Computed values

According to DFT-r2SCAN, an atomically thin sheet of boron nitride (P6̄m2, No. 187) (2 layers) has a theoretical band gap of 5.05 eV. Experimentally, BN (P-6m2) has an optical gap of 6.15 eV (nanostructure, 1 layer, 4 K, deep-UV reflectance contrast).
At the DFT-HSE06 level, Al1 Ga1 N3 Sc1(010) (Imm2, No. 44) (6.6 Å film) shows a theoretical smallest direct gap of 3.040 eV.
At the DFT-PBEsol level, Bi1 Na1 S1 Se1(112̄0) (R3m, No. 160) (4.1 Å film) shows an ionization potential of 4.84 eV.
According to PBEsol0, a neutral O-site vacancy (v_O) (site 1 of 8) in Hf2 O8 Ti1 V1 (Pm, No. 6) (24-atom cell) has a theoretical gap between filled and empty levels of 1.724 eV, a net spin moment of the cell of 2 μB and a largest spin moment on one atom of 0.741 μB.
According to PET-OMat-S (machine-learned potential), Ni4 Pt3 (C2/m, No. 12) has a bulk modulus of 213 GPa.
At the r2SCAN+D4 level, an atomically thin sheet of Ga1 In1 S1 Se1 (P3m1, No. 156) (3 layers) (remark: doubtful) shows an ionization potential of 5.78 eV.
According to PBE+D3(BJ), Be2 Br3 I1 (Cm, No. 8) has a static dielectric constant of 4.2.
According to DFT-r2SCAN, elemental chromium(001) (Im3̄m, No. 229) (9.8 Å film) (remark: doubtful: it includes the strain energy of another functional's geometry) has a surface energy of 1.51 J/m2. In experiments on Cr (Im-3m), the mean surface energy is 2.3 J/m² (solid at melting point).
According to DFT-PBE, the (110) surface of FeCoPd2 (Pmmm) (8.8 Å film) has a magnetic moment of 1.41 μB/atom.
According to r2SCAN+D3(BJ), Mo1 S1 Se1 (Cm, No. 8) has a lattice constant a of 12.87 Å, a lattice constant b of 3.237 Å, a lattice constant c of 5.604 Å, a density of 5.965 g/cm³, a mean distance to the nearest neighbour of 2.439 Å and a β of the conventional cell of 99.07 °.
According to RPBE+D3, Al3 As1 In3 P3 Sb2(101̄0) (P31m, No. 157) (6.3 Å film) has an electron affinity of 4.42 eV.
At the r2SCAN+rVV10 level, a neutral N-site vacancy (V_N) (site 2 of 4) in alpha-trigermanium tetranitride (28-atom cell, Ge-rich) (remark: doubtful: it includes the strain energy of another functional's geometry) shows a formation energy of 2.97 eV.
At the DFT (LDA) level, Cr1 F6 V1 (R3̄, No. 148) shows a transverse speed of sound in a polycrystal of 3.246 km/s and an elastic Debye temperature of 485.6 K.
At the DFT-PBEsol level, zinc blende gallium mononitride(110) (6.4 Å film) shows an ionization potential of 5.86 eV. Experimentally, GaN (P63mc) has an ionisation energy of 7.5 eV (p-type; sum of electron affinity and band gap).
According to DFT-PBE, Al1 Ga4 P5 (Imm2, No. 44) has a formation energy of -0.47 eV/atom.
At the DFT-PBE level, C1 Ge2 Si1(112̄0) (P3m1, No. 156) (8.7 Å film) (remark: doubtful: it includes the strain energy of another functional's geometry) shows a surface energy of 0.22 J/m2.
At the DFT-PBE level, Cu2AlInW4O16 (C2) shows an electron effective mass of 1.71 m_e.
According to DFT-PBEsol, Ga1 N3 Sc2(001) (I4/mmm, No. 139) (13.2 Å film) has a theoretical band gap of 0.21 eV.
At the DFT-PBEsol level, Cd substituting for Cu (Cd_Cu) in stannite-type copper manganese tin sulfide (1 in 8) shows a density of states within about 0.4 eV of the Fermi level of 0.193 states/eV per atom, a spin polarisation near the Fermi level of -20.73 %, a net spin moment of the cell of 18.93 μB and a largest spin moment on one atom of 3.742 μB.
At the RPBE level, a neutral C interstitial in MoSi3C4 (P3m1) (32-atom cell) shows a density of states within about 0.4 eV of the Fermi level of 0.242 states/eV per atom.
At the DFT-PBE level, a neutral Ta vacancy (site 1 of 3) in Ta3NbO10 (Amm2) (28-atom cell) (remark: doubtful: the cell isn't fully relaxed) shows a net spin moment of the cell of 5 μB and a largest spin moment on one atom of 1.145 μB.
At the PET-OMAD-S (machine-learned potential) level, C1 Mo1 Ti1 (P3m1, No. 156) (remark: doubtful: the cell is unstable against strain in DFT) shows a bulk modulus of 212 GPa.
According to DFT-PBE, Nb substituting for Ti (Nb_Ti) in FeB-type titanium monosilicide (Pnma, No. 62) (25% Nb) has a lattice constant a of 6.534 Å, a lattice constant b of 3.668 Å, a lattice constant c of 5.027 Å, a mean distance from the doped site to its 7 nearest neighbours of 2.655 Å and a change in volume per atom of 0.907 %.
At the DFT-PBEsol level, B4 S7 Sr1 (Pmn2₁, No. 31) shows a lattice constant a of 13.06 Å, a lattice constant b of 5.458 Å and a lattice constant c of 5.263 Å.
At the DFT (LDA) level, an atomically thin sheet of plumbous oxide (Pmn2₁, No. 31) (3 layers) shows a hole mass (harmonic mean over directions) of 2.319 m_e.
According to PET-OMat-S (machine-learned potential), Si substituting for Sb (next to 3 B and 1 Ga) in GaBSb2 (R3m) (1 in 14) has a substitution energy of 0.04 eV.
At the r2SCAN+D3(BJ) level, an atomically thin sheet of Se1 Te1 W1 (P3̄m1, No. 164) (1 layer) shows a theoretical band gap of 1.48 eV.
According to DFT-PBE, Se1 Sn1 Te1(112̄0) (P3m1, No. 156) (4.1 Å film) (remark: doubtful: it includes the strain energy of another functional's geometry) has a surface energy of 0.33 J/m2.
According to DFT-PBEsol, C54-titanium disilicide(001) (10.6 Å film) has a work function of 3.75 eV. Experiment gives TiSi2 (Fddd) a work function of 3.95 eV.
At the vdW-DF-C09 level, Bi4 S5 Se1 (Pm, No. 6) shows a formation energy of -0.52 eV/atom.
According to DFT-r2SCAN, the (10-10) surface of AgPd2AuSn2 (P-3m1) (12.1 Å film) (remark: doubtful: the cells may differ in a second way, such as a distortion that only some of them made, so their differences needn't come from the stated change) has a work function of 4.53 eV.
At the DFT-PBEsol level, gallium(III) antimonide (I4̄m2, No. 119) shows a volume of 22.8 Å³/atom.